Simulation summary

## WHfO4 (Cmmm), at p = 8 GPa
PBEsol+U results
calculated energy gap: 0.00 eV

## Sc3AlN4 (P3m1), lattice parameters set to In3AlN4 values
GW (G0W0 from PBEsol) results
calculated energy gap: 3.74 eV

## Mn3Sn (I4/mmm), +1.2% biaxial strain in the (001) plane
PBE results
calculated energy gap: 0.00 eV
measured: unstrained Mn3Sn (P63/mmc): band gap = 0 eV (a metal, no gap)

## GaAs (R-3m), on the lattice of GaP
PBEsol results
remark: doubtful: the gap is so narrow that the bands may be crossed or inverted
calculated energy gap: 0.08 eV
measured: unstrained GaAs (phase not stated): band gap = 1.43 eV (E0 gap)

## MnNi3 (Pm-3m), on the lattice of MnPt3
LDA results
calculated energy gap: 0.00 eV
measured: unstrained MnNi3 (ordered fcc, Pm-3m): band gap = 0 eV (metallic, no gap)

## Sc2InGaSe6 (P-6m2)
LDA results
calculated energy gap: 0.00 eV

## HfZrO4 (Pc), at 4.5 GPa
PBE results
calculated energy gap: 3.83 eV

## ReO3-type AlF3
HSE06@PBE results
calculated energy gap: 10.00 eV
measured: AlF3 (R-3c): band gap = 11.0 eV (approximate value)

## ZnO (P42/mnm), uniaxially strained by -1.5% along [100]
HSE06@PBE results
calculated energy gap: 2.61 eV
measured: unstrained ZnO (hexagonal): band gap = 3.3 eV (4 K, direct)

## InGaN2 (P-4m2)
r2SCAN results
calculated energy gap: 0.71 eV
measured: In0.5Ga0.5N (alloy, wurtzite, P63mc): band gap = 1.75 eV (film, 295 K, optical absorption)

## BaSrCu2O4 (Amm2), uniaxially strained by -1.6% along [100]
PBEsol results
calculated energy gap: 0.00 eV

## Ga2AlSb3 (C2/m), -2% (001) biaxial strain
r²SCAN+D4 results
calculated energy gap: 0.00 eV